DFT results

Formula & Symmetry & Case & lab value & Functional & Remark & Result \\
\hline
monoclinic KAuS2 & C2/m & - & - & r2SCAN+rVV10 & - & computed Kane parameter Ep for the transition across the lowest direct bandgap 0.04 eV \\
Rh3Sn & Pm-3m & - & - & r²SCAN & - & atomic volume 15.1 A^3/atom \\
tetragonal PrDyO2Te & P4/nmm & temperature: 300 & - & Boltzmann equation in r2SCAN & - & κl,avg (300 K, phonon BTE, r2SCAN) 4.90 W/m-K; lattice thermal conductivity along the least conductive direction at 300 K (r2SCAN) 1.69 W/m-K; ratio of the largest to the smallest principal lattice thermal conductivity at 300 K calculated with r2SCAN 3.8; mean relative phonon linewidth at 300 K (r2SCAN) 1.9 %; relative coherence contribution to the lattice thermal conductivity at 300 K (BTE, r2SCAN) 3 % \\
orthorhombic YTa2O6 & Pmn21 & - & - & r²SCAN & - & formation energy -3.21 eV atom⁻¹ \\
monoclinic SbOF & P21 & - & SbOF (Pnma): volume 16.62 Å³/atom (diffraction) & r2SCAN+rVV10 & - & atomic volume 16.3 A^3/atom \\
AlB2-type CaB2 & - & - & - & anisotropic Eliashberg theory in PBEsol & - & Tc (aniso. Eliashberg) 47.6 K \\
tetragonal AgSiF5 & I-4 & gap: HSE06, wavelength: 589, thickness: 500 & - & r2SCAN with independent particles and HSE06's gap, where absorption reaches 1 per μm & by direct transitions alone, 1.01 eV above the indirect gap & absorption onset (α = 1 μm⁻¹) 6.01 eV \\
NbH & Cccm & - & - & GGA-PBEsol & - & resistivity anisotropy ρ_max/ρ_min 1.14; phonon-limited resistivity along the most conductive direction at 300 K 8.43 micro-ohm cm; electrical resistivity of a square nanowire 8 nm wide at 300 K 19.9 micro-ohm cm; τ_Drude(300 K) 15.9 fs; Drude plasma frequency ωp from PBEsol 5.87 eV; Ziman resistivity ρe-ph at T = 77 K 1.14 micro-ohm cm \\
CsCl-type MgPd & - & - & - & r²SCAN & - & width of the spectral range with hyperbolic behavior 0.00 eV; C* 10; L* 83; redness (a*) 0.00; b* (yellowness/blueness) 10; plasma energy (minimum over polarisation directions) 7.85 eV \\
cubic ScNi4In & F-43m & - & - & r2SCAN+rVV10 & - & highest zone-centre vibrational wavenumber excluding the longitudinal-optical (LO) shift 349 cm-1; minimum optical vibrational frequency 115 cm-1; in-phase vibration frequency of Sc and its periodic replicas 212 cm-1 \\
cubic LiScIn2Cl6 & Fm-3m & - & - & r2SCAN+rVV10 & - & net magnetic moment μ 0.00 μ_B/atom \\
tetragonal MgIn2Cl4 & I4/mmm & - & - & r2SCAN+rVV10 & - & ρ 3.48 g cm⁻³; energy above the convex hull of competing phases 48 meV per atom; cohesion energy 3.25 eV atom⁻¹ \\
trigonal Rh2Al2Si & P-3m1 & - & - & r²SCAN & - & formation energy -0.84 eV atom⁻¹ \\
tetragonal UIr2B2C & I4/mmm & - & - & r²SCAN & - & formation energy -0.56 eV atom⁻¹ \\
1T-SiTe2 & - & - & - & r2SCAN+rVV10 & - & solar-weighted absorptance of a planar surface 61 %; −ε′/ε″ (633 nm) 0.00; R(633 nm) 38 % \\
rhombohedral Ag3AuO2 & R-3m & - & - & r²SCAN & - & atomic volume 17.8 A^3/atom \\